Calculated properties

Ti3N4 in R-3m
functional: HISS
theoretical bandgap: 1.0 eV
expt.: Ti3N4 (phase not stated): optical gap = 0.93 eV

Cs2LiSbCl6 in Fm-3m, #225
functional: HSE
theoretical bandgap: 3.8 eV

Cu2In2S3Te in C2, #5
functional: M05-2X
theoretical bandgap: 3.6 eV

MgZn2Se3 in I-4m2, #119, -2% biaxial strain in the (001) plane
functional: GLLB-SC
theoretical bandgap: 3.0 eV

InScCu4 in F-43m, #216
functional: optB88-vdW
theoretical bandgap: 0.0 eV

SnGe2Te6 in C2/c
functional: HSE12
theoretical bandgap: 1.3 eV

3R-tungsten(IV) selenide, -0.5% biaxial strain in the (0001) plane
functional: r²SCAN+D3(BJ)
theoretical bandgap: 1.2 eV
expt.: unstrained WSe2 (2H): band gap = 1.2 eV (indirect, bulk)

Hg2Cd3S4Se in R3m, +1% biaxial strain in the (0001) plane
functional: HSE
theoretical bandgap: 0.8 eV

V3Sn in P4/mmm, #123
functional: r²SCAN
theoretical bandgap: 0.0 eV
expt.: V3Sn (Pm-3n): band gap = 0 eV (a metal, no gap)

Fe2As2O7 in C2/m, on the lattice of Fe2P2O7
functional: GGA-PBEsol
theoretical bandgap: 0.0 eV

Ge2Sb2Se5 in R3m, #160
functional: HSE
theoretical bandgap: 0.3 eV

TiMo2V in F-43m, #216
functional: PBEsol+SOC
theoretical bandgap: 0.0 eV

cubic strontium dichloride
functional: HSE
theoretical bandgap: 6.6 eV
expt.: band gap = 7.5 eV (Cl K and L2)

PdPt3Ag2Ga2 in I4mm, #107
functional: AM05
theoretical bandgap: 0.0 eV

MgCdTe2 in R3m, #160
functional: HSE
theoretical bandgap: 2.2 eV

Nb4V3Mo2 in P-3m1, #164
functional: HISS
theoretical bandgap: 0.0 eV

zinc blende aluminium nitride, -1.5% uniaxial strain along [111]
functional: DFT-LDA
theoretical bandgap: 3.1 eV
expt.: unstrained AlN (zinc blende, F-43m): band gap = 5.34 eV (indirect)

HfSSe in P3m1, #156
functional: HSE06+D3(BJ)
theoretical bandgap: 0.8 eV

Sn2Zn2S3Se in P3m1, #156
functional: HSE
theoretical bandgap: 1.0 eV

CaThBr6 in C2/m, #12
functional: rVV10
theoretical bandgap: 3.6 eV

HfZr3C2N2 in Cmmm, #65
functional: HSE
theoretical bandgap: 0.0 eV

TiCoAgCu in P4mm, #99, at 2 GPa
functional: HSEsol
theoretical bandgap: 0.0 eV

Ga3Al2As3P2 in Cm, #8, +1.5% shear strain between [001] and [010]
functional: r²SCAN+D3(BJ)-ATM+SOC
theoretical bandgap: 1.6 eV

Li2B2STe2Se in C2, #5
functional: r²SCAN
theoretical bandgap: 1.9 eV